Simulation summary

Calculations on monoclinic ordered Ge0.25Si0.75 (P2/m) with GFN1-xTB (tight binding) yield a volume of 22.6 Å³ per atom. With HISS, we obtain for FeGa2Al6 (P-62m) a volume of 15.5 Å³ per atom. Calculations on CsZnAs (C2/m) with PBEsol yield a volume of 31.7 Å³ per atom. With MACE-MPA-0 (machine-learned potential), we obtain for Gd6Ga2CO (Fm-3m) a volume of 22.7 Å³ per atom. Calculations on ilmenite-type calcium metaplumbate with r2SCAN yield a volume of 14.5 Å³ per atom. With r2SCAN+SOC, we obtain for Nb6CN5 (P-3m1) a volume of 10.8 Å³ per atom. Calculations on Ga6P5As (P-4m2) with SCAN+rVV10 yield a volume of 20.5 Å³ per atom. Calculations on tetragonal BaAu2O4 (I41/a) (+2.4% uniaxial strain along [001]) with WC yield a volume of 15.2 Å³ per atom. In experiments on unstrained BaAu2O4 (I41/a), the volume is 15.14 Å³/atom (diffraction). With PET-OMAD-S (machine-learned potential), we obtain for hexagonal YZnGa (P63mc) (at 4 GPa) a volume of 18.4 Å³ per atom. Calculations on D022 VAl3 (I4/mmm) with HSE06 yield a volume of 14.4 Å³ per atom. With GAM, we obtain for hexagonal RbBaBi (P63/mmc) a volume of 47.0 Å³ per atom. With r2SCAN, we obtain for tetragonal Sb2CrO2S3 (I4/mmm) a volume of 16.0 Å³ per atom. Calculations on monoclinic ordered Ba0.25Ca0.75ZnGe (C2/m) with PBEsol yield a volume of 22.5 Å³ per atom. Calculations on tetragonal ordered GeS0.4Se0.6 (I4/mmm) with r2SCAN yield a volume of 21.3 Å³ per atom. With SevenNet-0 (machine-learned potential), we obtain for NaAgFeBr4 (P2/m) a volume of 28.1 Å³ per atom. Calculations on Li2InAlSe2S2 (C2) with HSE06 yield a volume of 22.6 Å³ per atom. With r2SCAN, we obtain for orthorhombic InAl2N3 (Imm2) (+1% biaxial strain in the (010) plane) a volume of 12.1 Å³ per atom. With LDA, we obtain for trigonal WPt3S8 (P-3m1) (remark: doubtful: it relaxed to a cell whose proportions differ from the given one's by over 8%) a volume of 17.1 Å³ per atom. Calculations on AlInSi2O7 (C2) with vdW-DF-cx yield a volume of 10.9 Å³ per atom. With SevenNet-0 (machine-learned potential), we obtain for trigonal PbCdSnS3 (P3m1) (+0.75% biaxial strain in the (0001) plane) a volume of 24.6 Å³ per atom. Calculations on trigonal ordered Ba0.5Sr0.5In2O4 (P-31m) with HSE06 yield a volume of 17.6 Å³ per atom. Calculations on tetragonal NiCu4 (I4/m) (+1.2% biaxial strain in the (001) plane) with EAM (force field) yield a volume of 11.8 Å³ per atom. Calculations on orthorhombic InGaNAs (Pmc21) with PBEsol yield a volume of 18.5 Å³ per atom. With MACE-MPA-0 (machine-learned potential), we obtain for cubic ZrMnCoSi (F-43m) a volume of 13.5 Å³ per atom.